Simulation summary

LDA run on WNi4 [I4/m], +2.4% uniaxial strain along [110] finished: N(E) within ~0.2 eV of E_F = 0.899 states/eV per atom
rev-vdW-DF2 run on Ag2MoBr6 [R-3], +1% uniaxial strain along [11-20], other dimensions held finished: magnetic moment = 0.22 μB per atom
HSE06 run on Pd2CuIn [Fm-3m] finished: N(E) within ~0.2 eV of E_F = 0.317 states/eV per atom, mean magnitude of the group velocity on the Fermi surface = 10.24 10⁵ m/s
HSE06 run on trigonal Bi2MnSr3O9 [P-3m1, trigonal] finished: mean atomic volume = 14.0 Å3/atom
HISS run on PdPtB [Fdd2] (remark: doubtful: it includes the strain energy of another functional's geometry) finished: ΔE vs. Pmn21 order = -18.45 meV atom⁻¹
PBEsol run on Pb2CdSnTe4 [Cmmm] (remark: without LO-TO splitting) finished: highest Γ-point phonon frequency = 120 1/cm
optB88-vdW run on cubic Ga2Ti6N [Fm-3m, cubic] finished: N(E) within ~0.2 eV of E_F = 1.352 states/eV per atom
HISS run on triclinic C6H10Cl4N4Pd [P-1, triclinic], using the C6H10Cl4N4Ni cell parameters finished: computed band-gap energy = 4.39 eV
WC run on cubic cobalt(II) oxide [F-43m, cubic], ferromagnetic alignment finished: N(E) within ~0.4 eV of E_F = 1.120 states/eV per atom, spin polarisation of the electronic states near the Fermi level = 12.96 %, largest atomic spin magnetic moment = 1.587 Bohr magnetons; vs expt.: CoO (NaCl type, Fm-3m): ordered moment 3.8 μB (for Co, extrapolated to 0 K)
r2SCAN run on orthorhombic HfNb3O8 [Pmmm, orthorhombic] finished: heat of formation = -3.03 eV atom⁻¹
r2SCAN+rVV10 run on monoclinic C6H10F6N2Si [P2/c, monoclinic], under 4 GPa pressure finished: hole eff. mass (directional harmonic avg.) = 3.797 m_0
MACE-MPA-0 (machine-learned potential) run on HfZrPt12In2 [I4/mmm] finished: heat of formation = -0.76 eV atom⁻¹
r2SCAN run on orthorhombic CoHfGe [Pnma, orthorhombic], [010] axis strained uniaxially by +1.5% finished: mean atomic volume = 15.0 Å3/atom
PBEsol+DMFT run on tetragonal Mn2SmGe2 [I4/mmm, tetragonal] (remark: 4f levels left out) finished: computed band-gap energy = 0.00 eV
CHGNet 0.3.0+D3(BJ) (machine-learned potential) run on orthorhombic ordered Cd0.6Hg0.4S [Imm2, orthorhombic], (001) biaxial strain, ε_∥ = +1.5%, ε_⊥ = 0 finished: strain energy = 4.299 meV atom⁻¹, direction-averaged in-plane stress σ_ip (positive for tension) = 1.752 GPa
PBEsol run on tetragonal AgSmLa2 [I4/mmm, tetragonal] (remark: not the ground state) finished: calculated density = 7.446 g/cm^3, mean distance to the closest neighbouring atom = 3.293 Å, cell parameter a = 5.271 Å, lattice parameter c = 17.21 Å, mean Sm-site bond distance (CN = 4) = 3.175 Å
HSE12s run on rhombohedral CuYO3 [R-3c, rhombohedral] finished: mean atomic volume = 10.5 Å3/atom
r2SCAN run on tetragonal CuGe4Se3Te2 [I4mm, tetragonal], under 1 GPa pressure finished: cell parameter a = 3.976 Å, lattice parameter c = 28.80 Å, calculated density = 6.171 g/cm^3, mean distance to the closest neighbouring atom = 2.599 Å, smallest first-neighbour distance of copper = 2.642 Å, longest Cu bond length in the first coordination shell = 2.814 Å
PET-OMat-S (machine-learned potential) run on monoclinic Sn3HfO8 [P2, monoclinic] finished: mean atomic volume = 12.4 Å3/atom
r2SCAN run on gillespite-type CrSrSi4O10 finished: mean atomic volume = 13.6 Å3/atom; vs expt.: volume 13.50 Å³/atom (diffraction)
AM05 run on orthorhombic In2CuAg3 [Amm2, orthorhombic] (remark: doubtful: it includes the strain energy of another functional's geometry) finished: heat of formation = 0.00 eV atom⁻¹
PBEsol run on WMo2CrC4 [Imm2], Imm2 order with 44% unlike pairs finished: heat of formation = -0.15 eV atom⁻¹
N12 run on cubic Ru7Ag [Fm-3m, cubic] finished: longitudinal wave velocity of the polycrystalline aggregate = 6.428 km/s, transverse wave speed c_T in a polycrystalline solid = 3.651 km/s, elastic-constant Debye temperature T_D = 503.8 K
MS0 run on monoclinic C4H10F4GeS2 [P2_1/c, monoclinic], under 6 GPa pressure finished: conduction-band effective mass = 1.84 m_0